Calculated properties

Within MEAM (force field), wurtzite AlN [P63mc] (-0.5% biaxial strain in the (0001) plane) (remark: without LO-TO splitting) is found to have a highest Γ-point phonon frequency of 813 cm-1. When AlN (F-43m) is measured, the highest zone-centre phonon is 646 cm⁻¹ (film, infrared spectroscopic ellipsometry). Cu1 Ta1 Zr1 [#107] was studied in MACE-MPA-0 (machine-learned potential) (remark: without LO-TO splitting), where its highest Γ-point phonon frequency equals 157 cm-1. Within PBE, open-framework elemental silicon (Si24) ((001)-plane biaxial strain: -2.25%) (remark: without LO-TO splitting) is found to have a highest Γ-point phonon frequency of 546 cm-1. Experimentally, unstrained Si (diamond, Fd-3m) has a highest zone-centre phonon of 519.5 cm⁻¹ (Raman). Within PBEsol, InAlPAs [P3m1] (+1% biaxial strain in the (0001) plane) (remark: without LO-TO splitting) is found to have a highest Γ-point phonon frequency of 404 cm-1. Al1 Ga2 N4 Sc1 [#6] was studied in PBE (remark: without LO-TO splitting), where its highest Γ-point phonon frequency equals 678 cm-1. S1 Se1 Zn2 [#156] was studied in PBE (remark: without LO-TO splitting), where its highest Γ-point phonon frequency equals 287 cm-1. Within r2SCAN, Cu1 F1 P1 Sn1 [#123] (remark: without LO-TO splitting) is found to have a highest Γ-point phonon frequency of 382 cm-1. Bi1 Se4 Ta1 [#141] was studied in PET-MAD-S 1.6 (machine-learned potential) (remark: without LO-TO splitting), where its highest Γ-point phonon frequency equals 275 cm-1. InP (indium monophosphide) was studied in SevenNet-l3i5 (machine-learned potential) (remark: without LO-TO splitting), where its highest Γ-point phonon frequency equals 331 cm-1. When InP (F-43m) is measured, the highest zone-centre phonon is 308.2 cm⁻¹ (zincblende, 4.2 K, quoted from earlier work). Within PBE, L10 VIr [P4/mmm] (+0.75% biaxial strain in the (001) plane) (remark: without LO-TO splitting) is found to have a highest Γ-point phonon frequency of 231 cm-1. Within PBEsol, stannite-type AZTS (remark: without LO-TO splitting) is found to have a highest Γ-point phonon frequency of 334 cm-1. Within GFN1-xTB (tight binding), NiSi2 (nickel disilicide) [#225] (+2.4% (001) biaxial strain, out-of-plane dimension fixed) (remark: without LO-TO splitting) is found to have a highest Γ-point phonon frequency of 164 cm-1. Within PET-OMat-S (machine-learned potential), Mo1 Pt2 S8 Sn1 [#12] (remark: without LO-TO splitting) is found to have a highest Γ-point phonon frequency of 327 cm-1. alpha-PbO2-type zinc(II) fluoride was studied in PBE (remark: without LO-TO splitting), where its highest Γ-point phonon frequency equals 477 cm-1. In the lab, ZnF2 (P42/mnm) shows a highest zone-centre phonon of 522 cm⁻¹ (polarized Raman scattering at room temperature). wurtzite magnesium selenide [#186] was studied in PBE (remark: without LO-TO splitting), where its highest Γ-point phonon frequency equals 282 cm-1. Within SevenNet-l3i5 (machine-learned potential), AcH2 (actinium dihydride) [#225] (uniaxial strain ε = -0.75% along [111]) (remark: without LO-TO splitting) is found to have a highest Γ-point phonon frequency of 914 cm-1.